DFT results

formula, space group, system, lab value, method, remark, result
monoclinic Pb4 Se1 Te3, "Pm, no. 6", -, -, HSE06, doubtful, computed widest gap in the density of states around E_F 0.577 eV; computed occupied-unoccupied gap 0.577 eV
orthorhombic Al2 Cu1 Ga1 Ir2 Ti3(010), "Amm2, no. 38", 6.2 Å thick layer, -, vdW-DF-C09, -, vacuum work function 4.22 eV
tetragonal Nb2 P4 Si4 Ta1 W1, "I4mm, no. 107", -, -, PBEsol, -, density of states within about 0.4 eV of the Fermi energy 0.239 states/eV per atom; modulus of rigidity (Hill average) 123.1 GPa; polycrystalline Young's modulus (Hill) 304.6 GPa; ω_max(Γ) of the simulation cell 535.3 cm⁻¹; energy relative to the composition-weighted average of TaNbSi₂P₂ and WNbSi₂P₂ in their P4mm forms -6.585 meV atom⁻¹; Poisson's ratio (Voigt–Reuss–Hill average) 0.237
tetragonal Al2 Ca1 Te4(100), "I422, no. 97", 16.0 Å thick layer, -, LDA, doubtful: it includes the strain energy of another functional's geometry, surface energy γ 0.28 J/m2
rocksalt scandium mononitride, "Fm3̄m, no. 225", "neutral N vacancy (VN), 32 atoms/cell", -, LDA, -, density of states within about 0.4 eV of the Fermi energy 0.151 states/eV per atom
tetragonal Cr1 V3, "P4/mmm, no. 123", -, -, HSE06, -, density of states within about 0.4 eV of the Fermi energy 0.999 states/eV per atom
orthorhombic As6 In8 P1 Sb1, "Fmm2, no. 42", -, -, SOGGA11-X, -, computed widest gap in the density of states around E_F 1.951 eV; computed occupied-unoccupied gap 1.951 eV
trigonal As2 Cs1 Na2 Rb3, "P3m1, no. 156", -, -, HSEsol, doubtful: it includes the strain energy of another functional's geometry, energy relative to the composition-weighted average of Rb₂NaAs and Cs₂NaAs in their P63/mmc forms 2.906 meV atom⁻¹
tetragonal Co1 Rh4 V4(001), "I4/mmm, no. 139", 3.6 Å thick layer, -, PBEsol, -, surface energy γ 2.82 J/m2
tetragonal As1 Ba1 Mn2 P1(100), "I4mm, no. 107", 3.8 Å thick layer, -, r2SCAN, -, total magnetic moment per atom 1.33 μ_B/atom
tetragonal Au1 Fe2 Pt1(110), "P4/mmm, no. 123", 7.6 Å thick layer, -, SevenNet-l3i5 (machine-learned potential), -, surface energy γ 1.94 J/m2
hexagonal Mg5 Zn1(112̄0), "P6̄m2, no. 187", 7.8 Å thick layer, -, r2SCAN+D3(BJ), doubtful: it includes the strain energy of another functional's geometry, surface energy γ 0.88 J/m2
Zr3RuLiZn, I4/mmm, -, -, HSE06, -, bulk elastic modulus 113 GPa
tetragonal Cu1 Ge1 Zr1, "P4/nmm, no. 129", "substitutional Ag impurity at the Cu site (AgCu), on 1 of 8 sublattice sites", -, HSE06, -, density of states within about 0.4 eV of the Fermi energy 0.314 states/eV per atom
orthorhombic B4 Mn1 W2, "Immm, no. 71", -, -, PBEsol, -, computed energy gap 0.00 eV
NbIr, P4/mmm, -, "a = 2.848, c = 3.863 Å (diffraction)", r2SCAN, -, a 2.860 Å; unit cell dimension c 3.873 Å
Ba4Ta2O9, P63/m, "Rb substituting for Ba (site 3 of 3), 1 in 8", -, SOGGA11, doubtful: it includes the strain energy of another functional's geometry, substitution energy E_sub 4.18 eV
Sn3GeS4Se4, -, "neutral Se vacancy (site 1 of 4) in a sheet, 36-atom cell", -, HISS, -, computed widest gap in the density of states around E_F 1.411 eV; computed occupied-unoccupied gap 1.411 eV
IrNi14Ga, Amm2, "neutral Ir-on-Ni antisite (site 6 of 7), 48-atom cell", -, r2SCAN, -, density of states within about 0.4 eV of the Fermi energy 1.091 states/eV per atom; degree of spin polarisation around E_F -60.79 %; total magnetic moment per cell 29.23 μB; largest on-site spin moment 0.808 μB
trigonal Fe4 Mo1 Ta1, "P3̄m1, no. 164", -, -, EAM (force field), -, minimum optical phonon frequency ω_min at the Γ point (imaginary modes negative) 94.66 cm⁻¹
monoclinic Hf2 N6 Sc3 Zr1, "C2/m, no. 12", -, -, optB88-vdW, doubtful: it includes the strain energy of another functional's geometry, formation energy -2.26 eV atom⁻¹
TaW3Mo4, Immm, -, -, r2SCAN+SOC, doubtful: it includes the strain energy of another functional's geometry, formation energy -0.05 eV atom⁻¹
monoclinic Al2 Cl8 V1, "C2/c, no. 15", -, -, BEEF-vdW, -, largest on-site spin moment 2.643 μB
orthorhombic O8 Ti1 V1 W2, "Pmm2, no. 25", "neutral W vacancy (Vac_W) (site 2 of 2), 24 atoms/cell", -, r2SCAN, -, mean outward displacement of first-shell atoms from the defect site 0.267 Å; maximum change in position of a host atom 0.435 Å